According to DFT-HSE06, Si₄N₄SO (Cm, No. 8) has a calculated bandgap energy of 5.99 eV. According to B3PW91, CuAlBi2P2 (C2) (remark: doubtful: the run may have ended in a false, metastable or unconverged electronic or spin state) has a calculated bandgap energy of 0.00 eV. According to DFT-PBEsol, Zn₂Te₃O₈ (C2/c, No. 15) (+2% biaxial strain in the (001) plane) has a calculated bandgap energy of 3.36 eV. Measurements on unstrained Zn2Te3O8 (C2/c) find a band gap of 3.75 eV (single crystal, optical absorption). According to SCAN, PdNi₅Al₆ (C2/m, No. 12) (-1.5% biaxial strain in the (010) plane) has a calculated bandgap energy of 0.00 eV. At the rVV10 level, CuBiO₂ (Immm, No. 71) (-2.25% biaxial strain in the (010) plane) shows a calculated bandgap energy of 0.62 eV. At the DFT-PBEsol level, yavapaiite-type BaMoP₂O₈ shows a calculated bandgap energy of 0.00 eV. At the DFT-PBEsol level, Y₂ScInN₄ (R3m, No. 160) (+1.5% shear strain between [1-100] and [0001]) shows a calculated bandgap energy of 0.76 eV. At the PBE0 level, InScO₃ (R3c, No. 161) shows a calculated bandgap energy of 5.15 eV. At the DFT-PBE level, NiSiN₂ (P3m1, No. 156) (+1.5% shear strain between [11-20] and [0001]) shows a calculated bandgap energy of 0.00 eV. At the DFT-PBE level, TaWO₄ (Cmmm, No. 65) (+2% biaxial strain in the (001) plane, other dimensions held) shows a calculated bandgap energy of 0.00 eV. According to DFT-PBE, ScH₂Cl (P6/mmm, No. 191) has a calculated bandgap energy of 0.00 eV. At the rev-vdW-DF2 level, Si₅CGe₄ (R3m, No. 160) (+2% uniaxial strain along [1-100]) shows a calculated bandgap energy of 0.00 eV. At the DFT-r2SCAN level, KGeI₃ (R3m, No. 160) (on the lattice of TlGeI3) shows a calculated bandgap energy of 1.17 eV. At the DFT-r2SCAN level, Mg₃ZnO₄ (R3̄m, No. 166) (+0.5% uniaxial strain along [11-20]) shows a calculated bandgap energy of 4.09 eV. At the rev-vdW-DF2 level, Pb2SnI6 (P3m1) shows a calculated bandgap energy of 1.92 eV. According to DFT-PBE, BaHfFe₂Si₂ (P4mm, No. 99) (-0.8% biaxial strain in the (100) plane) has a calculated bandgap energy of 0.00 eV.